DFT results

HgInGaSe2 (space group Pmn21, orthorhombic) by HSE06 -> theoretical energy gap 1.4 eV
NiCuSb (space group P4/nmm, tetragonal) by r²SCAN -> theoretical energy gap 0.0 eV
LiAgBr2 (space group P-4m2) by DD-RSH-CAM with spin-orbit coupling -> theoretical energy gap 5.4 eV
YSc2Se3Cl3 (space group Pmmn, orthorhombic) by DD-r²SCANH with spin-orbit coupling -> theoretical energy gap 3.1 eV
Rb2IrInH6 (space group Fm-3m, cubic) by HSE06 -> theoretical energy gap 1.9 eV
KCuP3 (space group Fmmm, orthorhombic) by r²SCAN+rVV10 -> theoretical energy gap 0.1 eV
IrBe2B2 (space group P4/nmm, tetragonal) by r²SCAN -> theoretical energy gap 0.0 eV
ZrTiO4 (space group P2/c) by GW (G0W0@r²SCAN) -> theoretical energy gap 5.0 eV [observed: ZrTiO4 (alloy, Pbcn): band gap 3.65 eV (diffuse reflectance at room temperature)]
Rb2AgVS4 (space group Fddd, orthorhombic) by HSE06 -> theoretical energy gap 2.4 eV
CuZnSn3P5 (space group C2, monoclinic) by HSE06 -> theoretical energy gap 1.0 eV
CaCuI3 (space group C2/m, monoclinic) by DD-r²SCANH with spin-orbit coupling -> theoretical energy gap 4.2 eV
B2O3 (diboron trioxide) (space group R3, rhombohedral) by DD-r²SCANH -> theoretical energy gap 11.2 eV [observed: B2O3 (α, hexagonal, P3121): band gap 9.0 eV]
CuBe2BS4 (space group I-4, tetragonal) by HSE06 -> theoretical energy gap 3.0 eV
Li2YSbS4 (space group C2, monoclinic) by HSE06 -> theoretical energy gap 1.3 eV
RbN3 (rubidium azide) (space group Cmcm, orthorhombic) by an optimally tuned hybrid with spin-orbit coupling -> theoretical energy gap 7.6 eV
ScMnB2 (space group Pnma, orthorhombic), non-spin-polarized by r²SCAN -> theoretical energy gap 0.0 eV
KB2F7 (space group Pc) by HSE06 -> theoretical energy gap 10.8 eV
NaHg2AlBr6 (space group P1, triclinic) by r²SCAN+rVV10 -> theoretical energy gap 3.4 eV
KTl2BiCl6 (space group R-3, rhombohedral) by DD-r²SCANH with spin-orbit coupling -> theoretical energy gap 5.0 eV
P2O3 (phosphorus(III) oxide) (space group Fdd2, orthorhombic) by HSE06 -> theoretical energy gap 5.5 eV
Y4Nb3O12(AsO4) (space group C2, monoclinic) by G0W0 with spin-orbit coupling -> theoretical energy gap 6.1 eV
K2NaIrF6 (space group Fm-3m) by HSE06 -> theoretical energy gap 4.7 eV
Pt2TeCl2 (space group Ibam, orthorhombic) by GGA-PBE -> theoretical energy gap 0.8 eV
WOsSi (space group Pnma, orthorhombic) by r²SCAN -> theoretical energy gap 0.0 eV
K2AgBiCl6 (space group R3, rhombohedral) by HSE06 -> theoretical energy gap 3.4 eV
Ca2AgAl3 (space group R-3m, rhombohedral) by r²SCAN -> theoretical energy gap 0.0 eV
Pb2(CO3)F2 (space group C2) by r²SCAN+rVV10 -> theoretical energy gap 3.2 eV
vacancy-ordered double perovskite caesium zirconium chloride by an optimally tuned hybrid with spin-orbit coupling -> theoretical energy gap 6.9 eV [observed: Cs2ZrCl6 (Fm-3m): optical gap 4.77 eV (nanostructure, UV-visible absorption onset)]
LiAuSe (space group Fddd, orthorhombic) by r²SCAN+rVV10 -> theoretical energy gap 1.8 eV
BaSrNF (space group R3m, rhombohedral), start: r²SCAN by GW (G0W0@r²SCAN) -> theoretical energy gap 2.8 eV
Ba2SiAs4 (space group I-42d, tetragonal) by GW (G0W0@r²SCAN) -> theoretical energy gap 1.4 eV
GaSbCl (space group P-3m1) by HSE06 -> theoretical energy gap 1.0 eV